DFT results

KLiSO4 (lithium potassium sulfate) (F-43m, #216) by vdW-DF2 -> Poisson's ratio (Voigt–Reuss–Hill average) 0.371
W3Ir (Pm-3n) by LDA -> formation energy per atom -0.03 eV/atom
NbVB2 (Pmc21, #26) by r2SCAN+SOC -> average volume per atom 10.3 Å³ per atom
scheelite strontium tungstate by r2SCAN -> average volume per atom 14.8 Å³ per atom
Rb2TeO3 (rubidium tellurite) (P321, #150) by HSE06+BSE -> binding energy E_b of the lowest-energy direct exciton 1.802 eV, E_X (lowest bright state) 3.388 eV, refractive index at 589 nm including excitonic effects 1.832
Al5N2P2As (Imm2) by PBEsol (remark: without LO-TO splitting) -> highest phonon wavenumber at q = 0 (without LO–TO splitting) 602 cm^-1
2H-tin disulfide, +1.6% uniaxial strain along [11-20] by r2SCAN+D3(BJ) -> average volume per atom 23.1 Å³ per atom
Ca2HgO3 (R-3m, #166) by r2SCAN -> mass density 5.735 g/cc, mean distance to the closest neighbouring atom 2.166 angstrom, lattice parameter along the a axis 3.491 angstrom, lattice parameter c 27.06 angstrom, mean Ca-site bond distance (CN = 6) 2.385 angstrom
Y2Ni4SnSi3 (Amm2, #38) by PBEsol -> lowest optical phonon frequency at Γ (imaginary shown as negative) 91.66 cm^-1
TiN (titanium nitride), -1.2% biaxial strain in the (111) plane by MACE-MPA-0 (machine-learned potential) -> strain energy E_s 3.986 meV/atom, average in-plane stress (tensile positive) -5.660 GPa
D03 triiron aluminide, +3.6% biaxial strain in the (111) plane by LAK -> average DOS within approximately ±0.2 eV of the Fermi level 0.683 states/eV per atom, average v_F 3.669 10⁵ m/s, DOS spin polarization near E_F -56.63 %, largest on-site spin moment 2.945 μ_B, strain energy E_s 26.13 meV/atom, average in-plane stress (tensile positive) 9.345 GPa; vs lab value: unstrained Fe3Al (ordered bcc, Fm-3m): ordered moment 2.14 μB (for Fe, Fe site with eight Fe neighbours)
Na3LuF6 (R3, #146) by WC -> calculated band-gap energy 5.94 eV
Sr2K3TlO4 (Cm, #8) by HSE06+D3(BJ) -> average volume per atom 19.9 Å³ per atom
TaNbP2 (Pmm2), -0.75% biaxial strain in the (010) plane by PET-OMat-S (machine-learned potential) (remark: without LO-TO splitting) -> highest phonon wavenumber at q = 0 (without LO–TO splitting) 391 cm^-1
AgNa2BiBr6 (R3, #146) by r2SCAN -> hole effective mass m_h* harmonically averaged over directions 0.862 m_e
Al7P2As4Sb (R3m, #160) by GFN1-xTB (tight binding) -> average volume per atom 22.0 Å³ per atom
ScNi5 (Cmmm) by r2SCAN -> average DOS within approximately ±0.2 eV of the Fermi level 0.784 states/eV per atom, DOS spin polarization near E_F -56.67 %, largest on-site spin moment 0.583 μ_B
La2O3 (lanthanum oxide) (R-3, #148) by M05 -> calculated band-gap energy 5.95 eV; vs lab value: La2O3 (hexagonal, P-3m1): band gap 5.8 eV
MgLaSn (I4/mmm, #139) by r2SCAN -> average volume per atom 28.9 Å³ per atom
Na4Br3I (Pm-3m, #221) by PBE0 -> aggregate compressional wave velocity V_P 3.195 km/s, transverse wave speed c_T in a polycrystalline solid 1.828 km/s, θ_D from elastic constants 197.2 K
NaInI4 (sodium tetraiodoindate) (I-4, #82) by MACE-MPA-0 (machine-learned potential) (remark: without LO-TO splitting) -> highest phonon wavenumber at q = 0 (without LO–TO splitting) 170 cm^-1
Ta2AlC MAX phase, -1% biaxial strain in the (11-20) plane by MS-PBEl -> average volume per atom 14.1 Å³ per atom
TiCuSi2 (P4/nmm) by r2SCAN (remark: without LO-TO splitting) -> highest phonon wavenumber at q = 0 (without LO–TO splitting) 371 cm^-1
Rb2Na2MgZn3P4 (Fmm2) by r2SCAN50 -> calculated band-gap energy 3.38 eV
wurtzite gallium arsenide, +4.5% shear strain between [0001] and [11-20] by bond-order (force field) -> strain energy E_s 5.382 meV/atom, σ_shear 1.683 GPa
wurtzite SiGe (P63mc, #186) by PBEsol -> calculated minimum vertical band gap 0.410 eV
LiCaSb (P4/nmm) by PBEsol (remark: without LO-TO splitting) -> highest phonon wavenumber at q = 0 (without LO–TO splitting) 376 cm^-1
CaCoSn (P4/nmm, #129) by MACE-MPA-0 (machine-learned potential) -> average volume per atom 22.4 Å³ per atom
LiO (lithium peroxide) (P-62m, #189), at 9 GPa by EV93 -> calculated minimum vertical band gap 3.289 eV; vs lab value: LiO (P63/mmc) at ambient pressure: optical gap 3.0 eV (powder, 295 K, UV/Vis diffuse reflectance)
In3AlS6 (Cm, #8), at 2 GPa by rVV10 (remark: without LO-TO splitting) -> highest phonon wavenumber at q = 0 (without LO–TO splitting) 515 cm^-1
gamma-indium monoselenide by r2SCAN+D3(BJ) -> lattice parameter along the a axis 4.023 angstrom, lattice parameter c 25.32 angstrom, mass density 5.441 g/cc, mean distance to the closest neighbouring atom 2.645 angstrom, shortest Se–X distance (X in the first shell) 2.644 angstrom, longest Se–X distance (X = first-shell neighbor) 2.645 angstrom; vs lab value: a = 4.001 Å (γ, single crystal), density 5.53 g/cm³ (rhombohedral)
Ni5InTe (P4/mmm, #123) by r2SCAN -> lattice parameter along the a axis 3.731 angstrom, lattice parameter c 7.026 angstrom, mass density 9.101 g/cc, mean distance to the closest neighbouring atom 2.543 angstrom